DFT results

Experiment gives MoS2 (2H monolayer, P63/mmc) an ionisation energy of 6.02 eV (monolayer, UPS). We ran DFT-LDA on a two-dimensional structure of rhombohedral molybdenum disulfide (1L nanosheet) and found that its ionisation energy is 6.04 eV. As measured, MgCr2O4 (Fd-3m) has a band gap of 2.98 eV (nanostructure). We ran revTPSS on substitutional Bi on the Mg site (BiMg) in magnesium chromite (space group I4_1/amd) (substituted fraction x = 1/4) and found that its calculated largest energy gap near the Fermi level is 1.277 eV and its calculated energy of the lowest unoccupied state relative to the highest occupied state is 0.000 eV. When ScAlN2 (space group C2/m) is calculated with DFT (PBEsol), the average volume per atom is 9.8 Å^3/atom. When Zr2AlC MAX phase (11-20) (space group P6_3/mmc) (slab thickness = 8.2 Å) is calculated with DFT (r2SCAN), the electronic density of states near the Fermi level (within about 0.2 eV) is 0.662 states/eV per atom. We ran DFT (PBEsol) on substitutional Sn on the In site (SnIn) (site 1 of 2) in In2AlN3 (space group P-3m1) (doped with 25% tin) and found that its cell length a is 3.166 Å, its c-axis lattice parameter is 15.74 Å, its mean distance between the dopant and its 6 nearest neighbours is 2.312 Å and its ΔV/V (per-atom volumes) is 2.847 %. When a neutral H interstitial in Cs2NaAlCl6 (space group Fm-3m) (30-atom cell, from the pure elements) is calculated with PBE+D3(BJ) (remark: doubtful: it includes the strain energy of another functional's geometry), the defect formation enthalpy ΔHf is 2.40 eV. When a neutral Zn interstitial in MgCd2ZnS2O2 (space group Amm2) (32-atom cell, from the pure elements) is calculated with optB86b-vdW (remark: doubtful: it includes the strain energy of another functional's geometry), the defect formation enthalpy ΔHf is 1.65 eV. When Hf3Co2Ge3 (001) (space group Cmcm) (slab thickness = 6.6 Å) is calculated with DFT (PBEsol), the average nearest-neighbor distance is 2.496 Å, the slab thickness between the outermost nuclei is 5.465 Å and the minimum nearest-neighbour distance is 2.317 Å. We ran DFT (PBE) on hexagonal WO3 (space group P6/mmm) (remark: doubtful) and found that its hole eff. mass (directional harmonic avg.) is 1.961 m₀. We ran DFT (PBE) on Co2NiSi6 (101) (space group I4/mmm) (slab thickness = 14.8 Å) and found that its surface energy γ is 1.57 J/m². We ran hybrid DFT (HSE06) on substitutional Zn on the Al site (ZnAl) in ScInAl2O6 (space group P-3m1) (substituted fraction x = 1/6) and found that its calculated largest energy gap near the Fermi level is 3.919 eV, its calculated energy of the lowest unoccupied state relative to the highest occupied state is 0.462 eV, its cell spin magnetic moment is 1 Bohr magnetons and its largest atomic spin magnetic moment is 0.271 Bohr magnetons. We ran DFT-LDA on substitutional Nb on the Zr site (NbZr) in zirconia (space group P4_2/nmc) (substituted fraction x = 1/8) and found that its cell length a is 3.553 Å, its c-axis lattice parameter is 5.073 Å, its mean distance between the dopant and its 8 nearest neighbours is 2.179 Å and its ΔV/V (per-atom volumes) is -0.795 %.